Calculated properties

H3Li3O3W [#146]
functional: vdW-DF
compression modulus: 44 GPa

Al2Ta [#62]
functional: AM05
electronic density of states near the Fermi level (within about 0.4 eV): 0.403 states/eV per atom

Bi2MgSn [#122]
functional: DFT (LDA)
calculated energy gap: 0.0 eV

B1 aluminium nitride
functional: DFT-HSE06
a-axis lattice constant: 4.031 Å
ρ_calc: 4.157 g/cm3
average nearest-neighbor distance: 2.015 Å
distance from nitrogen to the closest atom in its first coordination shell: 2.015 Å
longest center-to-vertex distance in the N coordination polyhedron: 2.015 Å
measured: a = 4.05 Å (rock-salt); AlN (hexagonal, P63mc): density 3.26 g/cm³ (theoretical)

ClH2I3LuSc [#156]
functional: HSE06+D3
calculated minimum direct energy gap: 3.129 eV

germanium(IV) fluoride (GeF4) [#217], external pressure of 3 GPa
functional: AK13
absorption edge at α = 10 μm⁻¹: 7.770 eV
R(589 nm): 2.361 %
real part of the complex refractive index at 589 nm: 1.363
extinction coefficient at 589 nm: 0.000
real part of the complex refractive index at 193 nm: 1.465
extinction coefficient at 193 nm: 0.000

Pd5Al [Cmmm]
functional: PET-OMat-S (machine-learned potential)
cell volume per atom: 15 Å³/atom

LuNiPb [#186]
functional: DFT-r2SCAN
a-axis lattice constant: 4.481 Å
length of lattice vector c: 7.094 Å
ρ_calc: 11.87 g/cm3
average nearest-neighbor distance: 2.734 Å
distance from lead to the closest atom in its first coordination shell: 2.668 Å
longest center-to-vertex distance in the Pb coordination polyhedron: 3.201 Å

Co2Si2Zr [#139]
functional: r2SCAN+rVV10
electronic density of states near the Fermi level (within about 0.2 eV): 0.448 states/eV per atom

Re7Fe [Fm-3m]
functional: DFT-HSE06
net spin moment: 0.3 μ_B/atom

high-temperature La2O6W, -2.25% biaxial strain parallel to (001)
functional: MACE-MPA-0 (machine-learned potential)
cell volume per atom: 15 Å³/atom
measured: unstrained La2O6W (Pmn21): volume 15.04 Å³/atom (298 K, diffraction)

C30H16N9 [#2]
functional: HSE06+D3(BJ)
E_f: 0.2 eV atom⁻¹

Ca8Co [#225], +1.5% uniaxial strain parallel to [110]
functional: PET-OMAD-S (machine-learned potential)
cell volume per atom: 37 Å³/atom

Sn9Si7 [P3m1]
functional: SevenNet-l3i5 (machine-learned potential)
E_f: 0.2 eV atom⁻¹

ordered AlTe0.5Se0.5 [#187]
functional: PET-OMat-S+D3(BJ) (machine-learned potential)
second-order elastic constant C44: 8.34 GPa
Poisson's ratio ν_H in the Hill approximation: 0.252

silicon dioxide (SiO2) [#12]
functional: DFT-r2SCAN
cell volume per atom: 8 Å³/atom
measured: SiO2 (P3121): volume 12.56 Å³/atom (diffraction)

C10H24P2O4 [C2/m], +2% uniaxial strain along [001], other dimensions held
functional: rVV10
calculated energy gap: 3.2 eV

Cd2GeSe4 [I-4]
functional: DFT-PBEsol
E_f: -0.4 eV atom⁻¹

Co3RhTi4 [#123]
functional: DFT-r2SCAN
ρ_calc: 7.130 g/cm3
average nearest-neighbor distance: 2.596 Å
a-axis lattice constant: 3.008 Å
length of lattice vector c: 12.13 Å
average first-shell bond length around the Ti site: 2.728 Å

CaIrO3-type aluminium oxide
functional: DFT-r2SCAN
calculated energy gap: 5.6 eV
measured: Al2O3 (sapphire, R-3c): band gap 8.86 eV (perpendicular orientation)

CuNi2Ru3 [#99], -0.75% biaxial strain parallel to (001)
functional: DFT-r2SCAN
cell volume per atom: 12 Å³/atom

C4H8N3O4P [P1]
functional: MN12-SX
calculated energy gap: 4.7 eV

cubic perovskite KO3Os
functional: DFT-HSE06
E_f: -1.1 eV atom⁻¹

Hf3In2 [#166]
functional: DFT (LDA)
cell volume per atom: 20 Å³/atom